Calculated properties

We ran AM05 on PtAlGe (space group F-43m, #216) (remark: doubtful) and found that its density of states within about 0.4 eV of the Fermi level is 0.379 states/eV per atom. When MgZnYSi<sub>2</sub> (space group Pmmm, #47) is calculated with PBEsol, the density of states within about 0.4 eV of the Fermi level is 0.328 states/eV per atom and the highest zone-centre vibration of the computed cell is 457.7 cm⁻¹. We ran PBEsol on MgLa<sub>2</sub>SnO<sub>6</sub> (space group R-3, #148) (+2.4% uniaxial strain along [0001]) and found that its energy relative to the unstrained cell is 4.400 meV/atom and its uniaxial stress, positive in tension is 4.534 GPa. We ran r2SCAN on ScLaInSn (space group F-43m, #216) and found that its formation energy is -0.6 eV/atom. We ran r2SCAN on PdPtH6 (space group R-3) (-0.8% biaxial strain in the (10-10) plane) and found that its density of states within about 0.2 eV of the Fermi level is 0.125 states/eV per atom, its energy relative to the unstrained cell is 0.260 meV/atom and its mean in-plane stress, positive in tension is -0.605 GPa. When ordered In<sub>0.25</sub>Al<sub>0.75</sub>P<sub>0.75</sub>Sb<sub>0.25</sub> (space group Amm2, #38) is calculated with PBEsol, the volume is 24 Å³/atom. When GaBiO4 (space group Cmmm) (+4.5% shear strain between [100] and [001]) is calculated with HISS, the computed smallest direct gap is 2.408 eV, the energy relative to the unstrained cell is 5.489 meV/atom and the shear stress is 3.455 GPa. We ran r2SCAN+SOC on delafossite PdCoO<sub>2</sub> (space group R-3m, #166) (-1.2% biaxial strain in the (0001) plane) and found that its computed band gap is 0.0 eV. Experimentally, unstrained PdCoO2 (R-3m) has a band gap of 0 eV (a metal, no gap). We ran rev-vdW-DF2 on Pb<sub>4</sub>AsI<sub>5</sub> (space group C2/m, #12) and found that its formation energy is -0.8 eV/atom. We ran optB86b-vdW on PbCd<sub>2</sub>SeTe<sub>2</sub> (space group P3m1, #156) and found that its density of states within about 0.2 eV of the Fermi level is 0.143 states/eV per atom. We ran PBEsol on Cd<sub>3</sub>Hg<sub>3</sub>S<sub>2</sub>Se<sub>4</sub> (space group P3m1, #156) (remark: doubtful) and found that its lattice thermal conductivity along the c axis at 300 K is 0.730 W/(m K). When ordered Ga<sub>0.5</sub>Al<sub>0.5</sub>N (space group Cm, #8) (+0.75% uniaxial strain along [100]) is calculated with SevenNet-l3i5 (machine-learned potential), the volume is 11 Å³/atom. When In2GeO (space group I-42d) is calculated with r2SCAN, the lowest optical phonon at the zone centre (negative if imaginary) is 51.50 cm⁻¹. We ran LDA on Ru2IrNi2Al5 (space group P4mm) and found that its density of states within about 0.2 eV of the Fermi level is 0.419 states/eV per atom. We ran PET-MAD-S 1.6 (machine-learned potential) on Mo<sub>2</sub>RuIr<sub>5</sub>Al<sub>4</sub> (space group I4/mmm, #139) (+1.6% uniaxial strain along [100], other dimensions held) (remark: without LO-TO splitting) and found that its highest zone-center phonon frequency is 385 cm-1. We ran HSE06 on MgCd<sub>5</sub>S<sub>2</sub>Te<sub>4</sub> (space group P3m1, #156) (at 6 GPa) and found that its change in volume is -10.33 %.